Computed values

| crystal | space group | case | theory | remark | result | lab value |
|---|---|---|---|---|---|---|
| bct elemental tin | I4/mmm | -1.2% uniaxial strain along [100] | r²SCAN | - | lattice parameter c 3.449 Å; density 7.300 g/cc; average nearest-neighbor distance 3.287 Å; minimum distance from Sn to its nearest neighbors 3.287 Å; distance from Sn to its farthest first-shell neighbor 3.449 Å; mean lateral strain ε_lat 0.442 % | unstrained Sn (I4/mmm): a = 3.182, c = 5.831 Å (diffraction); unstrained Sn (β (white, tetragonal), I41/amd): density 7.298 g/cm³ |
| Zn2HfGeO6 | R3 | - | GGA-PBEsol | doubtful | lattice parameter c 13.75 Å; average distance from the Hf site to its 6 nearest neighbors 2.074 Å | - |
| P-aurous bromide | - | -1% uniaxial strain along [100] | PBE+D3(BJ) | - | lattice parameter c 12.38 Å; density 8.438 g/cc; average nearest-neighbor distance 2.486 Å; minimum distance from Br to its nearest neighbors 2.486 Å; distance from Br to its farthest first-shell neighbor 2.486 Å; mean lateral strain ε_lat 0.423 % | unstrained AuBr (P42/ncm): a = 4.296, c = 12.146 Å (diffraction); unstrained AuBr (phase not stated): density 7.9 g/cm³ |
| high quartz (silicon(IV) oxide) | - | -2% uniaxial strain along [11-20] | GGA-PBE | - | lattice parameter c 5.645 Å; density 2.389 g/cc; average nearest-neighbor distance 1.620 Å; minimum distance from Si to its nearest neighbors 1.618 Å; distance from Si to its farthest first-shell neighbor 1.622 Å; mean lateral strain ε_lat 0.641 % | unstrained SiO2 (high quartz, P6222): a = 4.999, c = 5.457 Å (high-temperature form); unstrained SiO2 (β-quartz, P6222): density 2533 kg/m³ (high-temperature phase) |
| YAl4N5 | R-3m | -1% biaxial strain in the (10-10) plane | GGA-PBE | - | lattice parameter c 36.53 Å; density 4.652 g/cc; average nearest-neighbor distance 2.086 Å; minimum distance from Y to its nearest neighbors 2.297 Å; distance from Y to its farthest first-shell neighbor 2.304 Å; (10-10) out-of-plane strain 0.591 % | - |
| ordered GaP0.5As0.5 | P3m1 | -3% biaxial strain in the (10-10) plane | GGA-PBEsol | - | lattice parameter c 6.252 Å; density 4.985 g/cc; average nearest-neighbor distance 2.341 Å; minimum distance from Ga to its nearest neighbors 2.317 Å; distance from Ga to its farthest first-shell neighbor 2.404 Å; (10-10) out-of-plane strain 1.828 % | - |
| Mg2ZnO3 | I4/mmm | +1.6% uniaxial strain along [100] | GGA-PBEsol | - | lattice parameter c 12.60 Å; density 4.687 g/cc; average nearest-neighbor distance 2.095 Å; minimum distance from O to its nearest neighbors 2.085 Å; distance from O to its farthest first-shell neighbor 2.134 Å; mean lateral strain ε_lat -0.355 % | - |
| α-quartz GeO2 | P3221 | -1% biaxial strain in the (10-10) plane | GGA-PBE | - | lattice parameter c 5.708 Å; density 4.081 g/cc; average nearest-neighbor distance 1.764 Å; minimum distance from Ge to its nearest neighbors 1.764 Å; distance from Ge to its farthest first-shell neighbor 1.770 Å; (10-10) out-of-plane strain 0.785 % | unstrained GeO2 (hexagonal, α-quartz type, P3121): density 4.228 g/cm³; unstrained GeO2 (quartz type, P3121): a = 4.972, c = 5.648 Å |
| TiSiO4 (titanium orthosilicate) | I4_1md | +0.75% biaxial strain in the (100) plane | GGA-PBE | - | lattice parameter c 5.789 Å; density 4.096 g/cc; average nearest-neighbor distance 1.809 Å; minimum distance from O to its nearest neighbors 1.754 Å; distance from O to its farthest first-shell neighbor 1.999 Å; (100) out-of-plane strain -0.351 % | - |
| LaScAl2O6 | P-3m1 | -0.5% biaxial strain in the (10-10) plane | GGA-PBE | - | lattice parameter c 11.48 Å; density 4.594 g/cc; average nearest-neighbor distance 1.941 Å; minimum distance from La to its nearest neighbors 2.356 Å; distance from La to its farthest first-shell neighbor 2.357 Å; (10-10) out-of-plane strain 0.637 % | - |
| Sr2TiNbO6 | P4/mmm | -1.5% uniaxial strain along [100] | GGA-PBEsol | - | lattice parameter c 7.948 Å; density 5.558 g/cc; average nearest-neighbor distance 2.112 Å; minimum distance from Ti to its nearest neighbors 1.950 Å; distance from Ti to its farthest first-shell neighbor 1.986 Å; mean lateral strain ε_lat 0.318 % | - |
| FeCo2 | R3m | +3% biaxial strain in the (10-10) plane | GGA-PBEsol | - | lattice parameter c 11.36 Å; density 8.400 g/cc; average nearest-neighbor distance 2.383 Å; minimum distance from Fe to its nearest neighbors 2.300 Å; distance from Fe to its farthest first-shell neighbor 2.879 Å; (10-10) out-of-plane strain -2.133 % | - |
| RuCo3GeSi3 | R3 | +1.6% uniaxial strain along [11-20] | GGA-PBE | - | lattice parameter c 7.989 Å; density 7.509 g/cc; average nearest-neighbor distance 2.344 Å; minimum distance from Ru to its nearest neighbors 2.415 Å; distance from Ru to its farthest first-shell neighbor 2.883 Å; mean lateral strain ε_lat -0.452 % | - |
| RbMnTe2 | I-4m2 | +2% biaxial strain in the (100) plane | GGA-PBE | - | lattice parameter c 15.10 Å; density 4.547 g/cc; average nearest-neighbor distance 2.943 Å; minimum distance from Te to its nearest neighbors 2.643 Å; distance from Te to its farthest first-shell neighbor 2.654 Å; (100) out-of-plane strain -1.597 % | unstrained RbMnTe2 (I-4m2): a = 4.539, c = 15.055 Å (single crystal, single-crystal X-ray diffraction) |
| CeZn5 | P6/mmm | +1.2% biaxial strain in the (11-20) plane | GGA-PBEsol | - | lattice parameter c 4.230 Å; density 7.636 g/cc; average nearest-neighbor distance 2.672 Å; minimum distance from Ce to its nearest neighbors 3.032 Å; distance from Ce to its farthest first-shell neighbor 3.389 Å; (11-20) out-of-plane strain -1.071 % | unstrained CeZn5 (P6/mmm): a = 5.43, c = 4.28 Å (diffraction) |
| TiMoN | I41md | +2.4% uniaxial strain along [100] | GGA-PBEsol | - | lattice parameter c 8.024 Å; density 7.313 g/cc; average nearest-neighbor distance 2.035 Å; minimum distance from N to its nearest neighbors 2.018 Å; distance from N to its farthest first-shell neighbor 2.148 Å; mean lateral strain ε_lat -0.676 % | - |